DFT results

We ran PBE on GeSi₁₃ (space group R3m, #160) and found that its V/N is 21 A^3/atom.

When SnSi₂C₃ (space group P3m1, #156) is calculated with PBE, the bulk modulus B is 157 GPa.

When ordered Ga₀.₇₅Al₀.₂₅N (space group P3m1, #156) (+1.2% biaxial strain in the (10-10) plane) is calculated with PET-OMat-S (machine-learned potential), the V/N is 12 A^3/atom.

We ran MACE-MPA-0 (machine-learned potential) on GaBi (space group R-3m, #166) and found that its V/N is 27 A^3/atom.

We ran PBE on MoCo₂ (space group Fd-3m, #227) (on the lattice of TaCo2) (remark: doubtful) and found that its magnetization M is 1.0 μB/atom.

We ran PBEsol on AgCuAs₂S₂ (space group Pmn2₁, #31) (-1.5% uniaxial strain along [100]) and found that its V/N is 21 A^3/atom.

When TaNBr (space group Cmmm, #65) (at 16 GPa) is calculated with PBE, the longest Ta–X distance (X = first-shell neighbor) is 2.043 Å and the volume strain ε_V is -9.341 %.

We ran LDA on ordered InP₀.₇₅As₀.₂₅ (space group Amm2, #38) and found that its V/N is 25 A^3/atom.

When KRbSn₂O₃ (space group R-3m, #166) (+1.6% biaxial strain in the (0001) plane, other dimensions held) is calculated with HSE06@PBE, the theoretical minimum direct band gap is 1.649 eV.

We ran LAK on Nb₃W₄Mo (space group Cmm2, #35) (+2% biaxial strain in the (001) plane, other dimensions held) and found that its theoretical band gap E_g is 0.0 eV.

When Ba2ZrTiO6 (space group Fm-3m) is calculated with PBEsol, the V/N is 14 A^3/atom.

When RuPdNi₂Ge₄ (space group Pm, #6) (-2.25% biaxial strain in the (001) plane, other dimensions held) is calculated with r2SCAN, the theoretical band gap E_g is 0.0 eV.

When InGaAl₂Se₆ (space group R3, #146) is calculated with MACE-MPA-0 (machine-learned potential), the C44 is 16.54 GPa, the Poisson's ratio (Hill) is 0.346, the longitudinal sound velocity v_l (polycrystalline) is 4.184 km/s, the polycrystalline transverse sound velocity is 2.030 km/s and the Θ_D (elastic) is 240.7 K.

We ran LDA on HfSiO₄ (space group I-4m2, #119) (+0.75% biaxial strain in the (001) plane) and found that its cell length a is 3.710 Å, its c-axis length is 9.670 Å, its crystal density is 6.753 g/cc, its average nearest-neighbor distance is 1.821 Å, its shortest bond length from Si to its first coordination sphere is 1.733 Å and its longest Si–X distance (X = first-shell neighbor) is 1.876 Å. As measured, unstrained HfSiO4 (hafnon, zircon type, I41/amd) has a density of 7 g/cm³.

When zincblende ZnS (+2% uniaxial strain along [111]) is calculated with PET-MAD-S 1.6 (machine-learned potential), the V/N is 20 A^3/atom. As measured, unstrained ZnS (F-43m) has a volume of 19.84 Å³/atom (diffraction).

When ordered Sn₀.₅Ge₀.₅Se (space group Cmc2₁, #36) (+2.4% biaxial strain in the (100) plane, other dimensions held) is calculated with HSE06@PBE, the theoretical band gap E_g is 0.6 eV.

We ran PBE on SrMn₃V₄O₁₂ (space group Im-3, #204) and found that its ΔE_f is -2.2 eV per atom.

We ran PBEsol on rocksalt CoO (space group Fm-3m, #225) (remark: not the ground state) and found that its cell length a is 4.178 Å, its crystal density is 6.824 g/cc and its average nearest-neighbor distance is 2.089 Å. Experiment gives it a = 4.25 Å (rock salt) and a density of 6.45 g/cm³ (halite, calculated from molar volume).

We ran revPBE on HfWO4 (space group P4/mmm) (+1.5% uniaxial strain along [001]) and found that its average DOS within approximately ±0.2 eV of the Fermi level is 0.771 states/eV per atom.

When In2GaSb2Bi (space group Cm) is calculated with PBE, the cell length a is 15.40 Å, the unit cell dimension b is 4.636 Å, the c-axis length is 6.575 Å, the crystal density is 5.878 g/cc, the average nearest-neighbor distance is 2.778 Å and the β angle of the conventional unit cell is 115.2 deg.

We ran PBE on GaAlN2 (space group Pmc21) (-1% uniaxial strain along [010]) and found that its theoretical minimum direct band gap is 2.885 eV.

When ZrSiS (space group P4/nmm, #129) is calculated with MACE-MPA-0+D3(BJ) (machine-learned potential), the lowest zone-centre optic mode frequency (negative when imaginary) is 145.1 cm^-1.

We ran r2SCAN on Li2Ni2SeO6 (space group C2/m) and found that its largest local magnetic moment (spin contribution) is 1.650 μ_B.

We ran MACE-MPA-0 (machine-learned potential) on HfTaO₄ (space group P2₁/c, #14) and found that its G_VRH is 62.74 GPa, its aggregate Young's modulus Y (VRH) is 171.6 GPa, its Poisson's ratio (Hill) is 0.368, its longitudinal sound velocity v_l (polycrystalline) is 5.620 km/s, its polycrystalline transverse sound velocity is 2.570 km/s and its Θ_D (elastic) is 373.2 K.